Calculated properties

an independent-particle absorption spectrum (r²SCAN, shifted to HSE06's gap) predicts that pyrochlore Y2Ge2O7 has a computed energy of the absorption threshold above the fundamental gap of 0.41 eV, a birefringence Δn at 589 nm of 0.000 and a refractive index at a wavelength of 589 nm of 1.98. In the lab, Y2Ge2O7 (P41212) shows a refractive index of 1.84.
an independent-particle absorption spectrum (r²SCAN, shifted to G0W0's gap) gives Mg4Te3Se in Pmn21 (gap: G0W0, wavelength: 589, thickness: 30) a computed energy of the absorption threshold above the fundamental gap of 0.03 eV, a refractive index at a wavelength of 589 nm of 2.21 and a birefringence Δn at 589 nm of 0.020.
an independent-particle absorption spectrum (r²SCAN+rVV10, shifted to HSE06's gap) gives CsTeSe3 in P21/c a computed energy of the absorption threshold above the fundamental gap of 0.40 eV, a birefringence Δn at 589 nm of 1.074 and a refractive index at a wavelength of 589 nm of 3.71.
an independent-particle absorption spectrum (r²SCAN, shifted to HSE06's gap) gives elpasolite Rb2KGaF6 in Fm-3m a computed energy of the absorption threshold above the fundamental gap of 0.39 eV, a birefringence Δn at 589 nm of 0.000 and a refractive index at a wavelength of 589 nm of 1.43.
an independent-particle absorption spectrum (r²SCAN, shifted to HSE06's gap) predicts that Ag3SbO4 in P4122 (gap: HSE06, wavelength: 589, thickness: 500) has a computed energy of the absorption threshold above the fundamental gap of 0.48 eV, a refractive index at a wavelength of 589 nm of 2.55 and a birefringence Δn at 589 nm of 0.042.
r²SCAN predicts that Cu2HgSiTeS3 in Cm (gap: own, wavelength: 589, thickness: 500) has a computed energy of the absorption threshold above the fundamental gap of 0.11 eV, a computed Kane energy parameter of the lowest vertical band-to-band transition of 1.66 eV, a refractive index at a wavelength of 589 nm of 3.18 and a birefringence Δn at 589 nm of 0.277.
an independent-particle absorption spectrum (r²SCAN+rVV10, shifted to HSE06's gap) predicts that Tl2SnTeSe4 in I4/mcm has a computed energy of the absorption threshold above the fundamental gap of 0.03 eV, a birefringence Δn at 589 nm of 1.753 and a refractive index at a wavelength of 589 nm of 4.88.
an independent-particle absorption spectrum (r²SCAN, shifted to HSE06's gap) predicts that Sr3Al3TaSi2O14 in P321 (gap: HSE06, wavelength: 470, thickness: 500) has a computed energy of the absorption threshold above the fundamental gap of 0.05 eV, a refractive index at a wavelength of 470 nm of 1.75 and a birefringence Δn at 470 nm of 0.020.
an independent-particle absorption spectrum (r²SCAN, shifted to HSE06's gap) gives zinc-blende AlSb a computed energy of the absorption threshold above the fundamental gap of 0.52 eV, a birefringence Δn at 589 nm of 0.000 and a refractive index at a wavelength of 589 nm of 3.71. Measurements on it find a refractive index of 3.4 (approximate).
an independent-particle absorption spectrum (r²SCAN, shifted to HSE06's gap) gives LaBi7Ti6O24 in P1 a computed energy of the absorption threshold above the fundamental gap of 0.46 eV, a birefringence Δn at 589 nm of 0.056 and a refractive index at a wavelength of 589 nm of 2.40.
an independent-particle absorption spectrum (r²SCAN+U, shifted to HSE06's gap) predicts that fingerite (Cu11V6O26) (gap: HSE06, wavelength: 589, thickness: 500) has a computed energy of the absorption threshold above the fundamental gap of 0.03 eV, a refractive index at a wavelength of 589 nm of 2.28 and a birefringence Δn at 589 nm of 0.148.
an independent-particle absorption spectrum (r²SCAN, shifted to G0W0's gap) gives Mg3Te2Se in Cc a computed energy of the absorption threshold above the fundamental gap of 0.08 eV.
r²SCAN predicts that Sc2MoO6 in P321 (gap: own, wavelength: 589, thickness: 500) has a computed energy of the absorption threshold above the fundamental gap of 0.13 eV, a computed Kane energy parameter of the lowest vertical band-to-band transition of 0.17 eV, a refractive index at a wavelength of 589 nm of 2.44 and a birefringence Δn at 589 nm of 0.033.
an independent-particle absorption spectrum (r²SCAN, shifted to r²SCAN+rVV10's gap) predicts that In5Se5Br in Pmn21 has a computed energy of the absorption threshold above the fundamental gap of 0.15 eV.
r²SCAN predicts that ordered Cd0.75Zn0.25Te in P-43m (gap: own, wavelength: 589, thickness: 500) has a computed energy of the absorption threshold above the fundamental gap of 0.04 eV, a computed Kane energy parameter of the lowest vertical band-to-band transition of 12.61 eV, a refractive index at a wavelength of 589 nm of 3.05 and a birefringence Δn at 589 nm of 0.000.
an independent-particle absorption spectrum (r²SCAN, shifted to HSE06's gap) gives Mg3ReH7 in P63/mmc a computed energy of the absorption threshold above the fundamental gap of 0.13 eV, a birefringence Δn at 589 nm of 0.048 and a refractive index at a wavelength of 589 nm of 2.23.
an independent-particle absorption spectrum (r²SCAN, shifted to HSE06's gap) gives ilmenite-type MgTiO3 (gap: HSE06, wavelength: 589, thickness: 500) a computed energy of the absorption threshold above the fundamental gap of 0.05 eV, a refractive index at a wavelength of 589 nm of 2.09 and a birefringence Δn at 589 nm of 0.180. In experiments on it, the refractive index is 2.19 (geikielite (hexagonal), mean index).
an independent-particle absorption spectrum (r²SCAN, shifted to HSE06's gap) predicts that CuNbO3 in C2/m has a computed energy of the absorption threshold above the fundamental gap of 0.03 eV, a birefringence Δn at 589 nm of 0.287 and a refractive index at a wavelength of 589 nm of 2.63.
an independent-particle absorption spectrum (r²SCAN, shifted to HSE06's gap) predicts that cubic spinel ZnGa2O4 (gap: HSE06, wavelength: 589, thickness: 500) has a computed energy of the absorption threshold above the fundamental gap of 0.21 eV, a refractive index at a wavelength of 589 nm of 1.90 and a birefringence Δn at 589 nm of 0.000. Experiment gives it a refractive index of 1.91 (spectroscopic ellipsometry).
r²SCAN predicts that Hg2GeSe4 in I-4 (gap: own, wavelength: 589, thickness: 500) has a computed energy of the absorption threshold above the fundamental gap of 0.05 eV, a computed Kane energy parameter of the lowest vertical band-to-band transition of 5.04 eV, a refractive index at a wavelength of 589 nm of 3.31 and a birefringence Δn at 589 nm of 0.105.
an independent-particle absorption spectrum (r²SCAN, shifted to HSE06's gap) predicts that Sr2Al2O5 in Pbca (gap: HSE06, wavelength: 589, thickness: 500) has a computed energy of the absorption threshold above the fundamental gap of 0.39 eV, a refractive index at a wavelength of 589 nm of 1.73 and a birefringence Δn at 589 nm of 0.019.
an independent-particle absorption spectrum (r²SCAN, shifted to HSE06's gap) gives orthorhombic ZnSiN2 in Pna21 a computed energy of the absorption threshold above the fundamental gap of 0.42 eV, a birefringence Δn at 589 nm of 0.033 and a refractive index at a wavelength of 589 nm of 2.14. Experimentally, ZnSiN2 (Pna21) has a refractive index of 2.18 (film, at 676.4 nm, in the basal plane, TM guided mode, assumed to be n_y).
an independent-particle absorption spectrum (r²SCAN, shifted to HSE06's gap) gives TiGeO4 in Cmmm a computed energy of the absorption threshold above the fundamental gap of 0.70 eV, a birefringence Δn at 589 nm of 0.175 and a refractive index at a wavelength of 589 nm of 2.26.
an independent-particle absorption spectrum (r²SCAN+rVV10, shifted to G0W0's gap) gives K2MgGeTe4 in I-42m a computed energy of the absorption threshold above the fundamental gap of 0.79 eV, a birefringence Δn at 589 nm of 0.254 and a refractive index at a wavelength of 589 nm of 2.67.
an independent-particle absorption spectrum (r²SCAN, shifted to HSE06's gap) predicts that ZnSb2O6 in P42/mnm has a computed energy of the absorption threshold above the fundamental gap of 0.79 eV, a birefringence Δn at 589 nm of 0.075 and a refractive index at a wavelength of 589 nm of 2.01.
an independent-particle absorption spectrum (r²SCAN, shifted to HSE06's gap) gives BaSnGe3O9 in P-6c2 (gap: HSE06, wavelength: 589, thickness: 500) a computed energy of the absorption threshold above the fundamental gap of 0.73 eV, a refractive index at a wavelength of 589 nm of 1.72 and a birefringence Δn at 589 nm of 0.003.
an independent-particle absorption spectrum (r²SCAN, shifted to HSE06's gap) predicts that Ba2Sc2O5 in Pbam has a computed energy of the absorption threshold above the fundamental gap of 0.60 eV, a birefringence Δn at 589 nm of 0.021 and a refractive index at a wavelength of 589 nm of 2.01.
an independent-particle absorption spectrum (r²SCAN+rVV10, shifted to HSE06's gap) gives chalcopyrite CuGaTe2 a computed energy of the absorption threshold above the fundamental gap of 0.06 eV, a birefringence Δn at 589 nm of 0.023 and a refractive index at a wavelength of 589 nm of 4.07. Experiment gives CuGaTe2 (I-42d) a refractive index of 2.83 (at 2480 nm).
an independent-particle absorption spectrum (r²SCAN, shifted to HSE06's gap) predicts that KInSe2 in I-42d has a computed energy of the absorption threshold above the fundamental gap of 0.12 eV, a birefringence Δn at 589 nm of 0.144 and a refractive index at a wavelength of 589 nm of 2.43.
an independent-particle absorption spectrum (r²SCAN, shifted to r²SCAN+rVV10's gap) predicts that In4Se3 in Pnnm has a computed energy of the absorption threshold above the fundamental gap of 0.10 eV.
an independent-particle absorption spectrum (r²SCAN+rVV10, shifted to HSE06's gap) predicts that ordered Ga0.5Al0.5N in P3m1 has a computed energy of the absorption threshold above the fundamental gap of 0.02 eV, a birefringence Δn at 589 nm of 0.038 and a refractive index at a wavelength of 589 nm of 2.15.
r²SCAN gives Sr3Ga2As4 in C2/c (gap: own, wavelength: 1550, thickness: 500) a computed energy of the absorption threshold above the fundamental gap of 0.46 eV, a computed Kane energy parameter of the lowest vertical band-to-band transition of 0.42 eV, a refractive index at a wavelength of 1550 nm of 3.02 and a birefringence Δn at 1550 nm of 0.187.